## perovskite GdScO3
SOGGA results
largest local magnetic moment (spin contribution): 6.785 μB

## Ag2CuNTe4 (P-421m)
hybrid DFT (HSE06) results
heat of formation: 0.31 eV/atom

## Sr2Ca6RhAg (Fm-3m), Ba substituting for Sr, 1 in 8
DFT (r2SCAN) results
unit-cell edge length a: 11.62 Å
average distance from the dopant site to its 12 nearest neighbors: 4.147 Å
change in average atomic volume: 0.279 %

## Bi2S2Se (R-3m), sheet, 2 layers
r²SCAN+D4 results
cleavage energy: 0.24 J m-2

## Ag5Al2 (10-11) surface (R-3m, no. 166), slab thickness = 12.5 Å
N12 results
density of states within about 0.2 eV of the Fermi energy: 0.316 states/eV per atom

## PdSn6Bi2 (P31m, no. 157), neutral point defect V_Sn (2-fold site), 27-site supercell
DFT (PBEsol) results
density of states within about 0.4 eV of the Fermi energy: 0.487 states/eV per atom

## In3Ga3P2As4 (P3m1, no. 156)
hybrid DFT (HSE06) results
calculated largest spacing between adjacent energy levels near the Fermi level: 0.811 eV
calculated energy gap between occupied and unoccupied states: 0.811 eV

## RbCuO2 (100) surface (C2/c, no. 15), slab thickness = 12.7 Å
PBEsol+U+D3 results
remark: doubtful: it includes the strain energy of another functional's geometry
surface energy γ: 0.66 J m-2

## Ca2IrPd3Sn4 (P-4m2), Sr substituting for Ca, 1 in 8
DFT (r2SCAN) results
density of states within about 0.4 eV of the Fermi energy: 0.440 states/eV per atom

## NiAgCu2 (11-20) surface (R-3m, no. 166), slab thickness = 7.9 Å
DFT (LDA) results
magnetic moment per atom: 0.07 μB/atom

## Hf2Zr4PtAu3Ni2Al6 (Cm, no. 8)
SevenNet-l3i5 (machine-learned potential) results
average volume per atom: 17.8 Å³/atom

## AgGaTe2 (I-42d)
DFT (PBEsol) results
elastic tensor component C44: 24.92 GPa
ν (Hill average): 0.336
vL (polycrystal): 3.521 km/s
transverse wave speed cT in a polycrystalline solid: 1.749 km/s
Debye temperature from elastic constants: 188.6 K
measured: longitudinal speed of sound = 2.99 km/s, Debye temperature = 212 K (chalcopyrite)